With GGA-PBEsol, we obtain for Fe substituting for Mn (site 1 of 2) in Mn3O4 (space group I41/amd) (1 in 12) a lattice constant a of 5.677 Å, a lattice constant c of 9.247 Å, a mean distance from the doped site to its 4 nearest neighbours of 1.915 Å and a change in volume per atom of -1.011 %. With r²SCAN, we obtain for Sb incorporated on the Mg sublattice in rhombohedral PbMgSe<sub>2</sub> (space group R-3m, #166) (1 out of 7) a lattice constant a of 4.093 Å, a lattice constant c of 20.98 Å, a mean distance from the doped site to its 6 nearest neighbours of 2.872 Å and a change in volume per atom of 1.867 %. With r²SCAN, we obtain for Bi incorporated on the Zr sublattice in perovskite BaZrS<sub>3</sub> (space group Pnma, #62) (25% Bi doping) a lattice constant a of 7.228 Å, a lattice constant b of 10.16 Å, a lattice constant c of 7.050 Å, a mean distance from the doped site to its 6 nearest neighbours of 2.696 Å and a change in volume per atom of 2.918 %. With GGA-PBE, we obtain for Nb incorporated on the vanadium sublattice in orthorhombic Ti<sub>2</sub>TaVSi<sub>4</sub> (space group Pmm2, #25) (1 out of 4) a lattice constant a of 3.540 Å, a lattice constant b of 7.489 Å, a lattice constant c of 4.458 Å, a mean distance from the doped site to its 12 nearest neighbours of 2.820 Å and a change in volume per atom of 1.212 %. Calculations on I incorporated on the Te sublattice (site 2 of 3) in trigonal Sc<sub>2</sub>TeSe (space group P3m1, #156) (1 out of 9) with PBE+D3(BJ) yield a lattice constant a of 3.831 Å, a lattice constant c of 22.54 Å, a mean distance from the doped site to its 6 nearest neighbours of 3.002 Å and a change in volume per atom of 0.054 %. Calculations on Sn incorporated on the Ge sublattice (next to 4 Ge) in rhombohedral SiGe (space group R-3m, #166) (1 out of 16) with r²SCAN yield a lattice constant a of 3.946 Å, a lattice constant c of 38.64 Å, a mean distance from the doped site to its 4 nearest neighbours of 2.549 Å and a change in volume per atom of 1.487 %. With GGA-PBE, we obtain for L21 Ni<sub>2</sub>MnSn a lattice constant a of 6.050 Å, a density of 8.728 g/cm³, a mean distance to the nearest neighbour of 2.620 Å and a shortest distance between two atoms of 2.620 Å. In the lab, it shows a = 6.05 Å (L2_1 Heusler, 300 K, powder XRD). Calculations on tetragonal VMnP (space group P4/nmm, #129) with GGA-PBE yield a lattice constant a of 3.462 Å, a lattice constant c of 6.062 Å, a density of 6.255 g/cm³, a mean distance to the nearest neighbour of 2.364 Å and a shortest distance between two atoms of 2.345 Å. Calculations on Ag incorporated on the Cu sublattice (site 1 of 5) in hexagonal NiCu<sub>9</sub> (space group P-6m2, #187) (3.7% Ag doping) with r²SCAN yield a lattice constant a of 2.531 Å, a lattice constant c of 20.86 Å, a mean distance from the doped site to its 12 nearest neighbours of 2.585 Å and a change in volume per atom of 1.888 %. With GGA-PBE, we obtain for trigonal Te (space group P3<sub>1</sub>21, #152) a lattice constant a of 4.569 Å and a lattice constant c of 5.894 Å. As measured, it has a = 4.46, c = 5.95 Å (trigonal). Calculations on rock-salt ScN with GGA-PBE yield a lattice constant a of 4.511 Å, a density of 4.266 g/cm³, a mean distance to the nearest neighbour of 2.256 Å and a mean distance from N to its 6 nearest neighbours of 2.256 Å. When it is measured, a = 4.501 Å (rock-salt, relaxed) and the density is 4.2 g/cm³. With r²SCAN, we obtain for Sn incorporated on the Sb sublattice (site 4 of 4) in rhombohedral In<sub>5</sub>PSb<sub>4</sub> (space group R3m, #160) (1 out of 12) a lattice constant a of 4.533 Å, a lattice constant c of 56.04 Å, a mean distance from the doped site to its 4 nearest neighbours of 2.781 Å and a change in volume per atom of -0.052 %.